DFT results

Formula	Space group	Case	measured	Method	Remark	Result
ZrNbFe2	P4/mmm	-	-	HSE06	doubtful	wavenumber of the lowest-lying optical phonon at the Brillouin zone centre (negative if imaginary) -101.4 cm-1
NaBiSe$_2$	R-3m	-	-	r2SCAN50	-	mean atomic volume 26.3 Å³/atom
BaCd$_2$AgGe	I4mm	-	-	PET-MAD-S 1.6 (machine-learned potential)	without LO-TO splitting	top zone-centre optical mode 168 cm-1
CdZn$_4$STe$_4$	Imm2	-	-	SG4	-	mean atomic volume 27.1 Å³/atom
Sr$_2$Mg$_3$CdIn$_2$Sn$_2$	C2	-	-	PET-OMAD-S (machine-learned potential)	-	arithmetic mean of the Voigt and Reuss shear moduli 22.09 GPa; isotropic Young's modulus in the Voigt–Reuss–Hill (VRH) scheme 55.91 GPa; frequency of the highest optical mode at Γ in the computed cell 241.1 cm-1; mixing energy relative to SrMg$_2$InSn and SrCd$_2$InSn in the I4mm structure -6.619 meV per atom; Hill-averaged Poisson ratio 0.265; isotropic aggregate V$_P$ 3.688 km/s
TaRuAgNi	Pmmm	-	-	MACE-MPA-0 (machine-learned potential)	-	enthalpy of formation 0.02 eV atom⁻¹
CaCuC$_2$	Amm2	-	-	MACE-MPA-0 (machine-learned potential)	-	enthalpy of formation -0.02 eV atom⁻¹
Pd$_7$Al	Fm-3m	-	-	r2SCAN	-	electron-phonon coupling constant λ 0.330; electron MFP at 300 K 6.307 nm
Ni3Sn	P63/mmc	-	volume = 12.89 Å³/atom (diffraction)	revTPSS	-	mean atomic volume 12.4 Å³/atom
ordered InSe$_{0.5}$S$_{0.5}$	Pmn2$_1$	-	-	LDA	doubtful: it relaxed to a cell whose proportions differ from the given one's by over 8%	enthalpy of formation -0.56 eV atom⁻¹
Ga2AlB2P5	R3m	-	-	SCAN+rVV10	-	enthalpy of formation -0.28 eV atom⁻¹
HfTiMoNi	P4mm	on the lattice of HfTiMoPd	-	vdW-DF3-opt2	-	average DOS within approximately ±0.2 eV of the Fermi level 0.891 states/eV per atom; avg. Fermi velocity v$_F$ 3.160 10⁵ m/s
LuCoH$_6$	R-3m	-	-	GAM	-	conduction-band effective mass 0.62 m0
HfTa$_3$Rh$_4$	Cm	+0.8% biaxial strain in the (001) plane	-	PBEsol	-	mean atomic volume 16.1 Å³/atom
CuHfN$_2$	P3m1	-	-	PBEsol	-	average DOS within approximately ±0.2 eV of the Fermi level 0.868 states/eV per atom; avg. Fermi velocity v$_F$ 2.602 10⁵ m/s; arithmetic mean of the Voigt and Reuss shear moduli 74.30 GPa; isotropic Young's modulus in the Voigt–Reuss–Hill (VRH) scheme 198.8 GPa; second-order elastic constant C$_{11}$ 347.3 GPa; second-order elastic constant C$_{12}$ 160.2 GPa
Y$_3$AgAl$_5$	P-62m	-	-	SCAN+rVV10	-	enthalpy of formation -0.58 eV atom⁻¹